Simulation summary

[DFT-PBEsol] hexagonal Ni2In (P63/mmc): volume = 13.4 Å³/atom; vs observed: volume 13.56 Å³/atom (diffraction)
[PET-OMat-S (machine-learned potential)] monoclinic ZrTi₃Si₃Ge (No. 6), -1.5% biaxial strain in the (001) plane: volume = 15.8 Å³/atom
[WC] monoclinic Hg₇SeSTe₅ (No. 8): volume = 31.5 Å³/atom
[DFT-PBEsol] monoclinic VNiI₂F (No. 12): volume = 21.1 Å³/atom
[SevenNet-l3i5 (machine-learned potential)] orthorhombic RuPd₂Ni₃Si₃ (No. 38), +3% biaxial strain in the (001) plane: volume = 12.9 Å³/atom
[DFT (LDA)] orthorhombic FeSe (iron selenide) (No. 67), +2.4% biaxial strain in the (001) plane: volume = 18.1 Å³/atom; vs observed: unstrained FeSe (P4/nmm): volume 19.65 Å³/atom (293 K, diffraction)
[vdW-DF-C09] orthorhombic SnSiO₄ (No. 31), -0.5% biaxial strain in the (001) plane: volume = 10.1 Å³/atom
[PET-OMAD-S (machine-learned potential)] tetragonal YCu₄Al₈ (No. 139): volume = 14.9 Å³/atom
[MACE-MPA-0+D3(BJ) (machine-learned potential)] cubic MgTe (magnesium telluride) (No. 225): volume = 25.4 Å³/atom; vs observed: MgTe (P63mc): volume 32.42 Å³/atom (diffraction)
[DFT-PBE] GeFe2O4 (Fd-3m), spins ferromagnetic: volume = 10.9 Å³/atom; vs observed: GeFe2O4 (Fd-3m): volume 10.63 Å³/atom (diffraction)
[DFT-PBEsol] murashkoite (iron monophosphide): volume = 11.0 Å³/atom; vs observed: volume 11.80 Å³/atom (diffraction)
[PET-MAD-S 1.6 (machine-learned potential)] orthorhombic TlGaPAs (No. 25), -1% uniaxial strain along [001]: volume = 25.1 Å³/atom
[DFT-PBE] Ni (nickel): volume = 10.9 Å³/atom; vs observed: volume 10.94 Å³/atom (diffraction)
[PET-MAD-S 1.6+D3(BJ) (machine-learned potential)] hexagonal Al₂SeS (No. 187): volume = 23.4 Å³/atom
[rigid-ion Morse (force field)] rhombohedral Zn₂SnGeO₆ (No. 146): volume = 10.2 Å³/atom
[DFT-PBEsol] tetragonal Tl₂In₂IClBr₂ (No. 99): volume = 30.8 Å³/atom
[MACE-MPA-0 (machine-learned potential)] SrSnO3 (R-3): volume = 15.2 Å³/atom; vs observed: SrSnO3 (Pnma): volume 13.13 Å³/atom (diffraction)
[DFT-PBEsol] orthorhombic TiFeH₂ (No. 65) (remark: doubtful): volume = 7.2 Å³/atom; vs observed: TiFeH2 (P2/m): volume 7.78 Å³/atom (diffraction)
[DFT (r2SCAN)] Na12Au2CuAgO8 (Amm2): volume = 17.5 Å³/atom
[PBE+D3] rhombohedral CaGeSi (No. 160): volume = 22.9 Å³/atom
[DFT-PBEsol] IrPdNi2Si4 (Pm), +2% biaxial strain in the (010) plane: volume = 13.3 Å³/atom
[DFT (LDA)] cubic VCoSi (No. 216): volume = 12.6 Å³/atom; vs observed: VCoSi (Pnma): volume 12.23 Å³/atom (293 K, diffraction)
[PET-OMAD-S (machine-learned potential)] hexagonal Hf₆CoBi₂ (No. 189), +1.5% biaxial strain in the (0001) plane: volume = 21.0 Å³/atom
[RPBE] CsCl-type LaHg (Pm-3m): volume = 31.4 Å³/atom; vs observed: volume 28.25 Å³/atom (diffraction)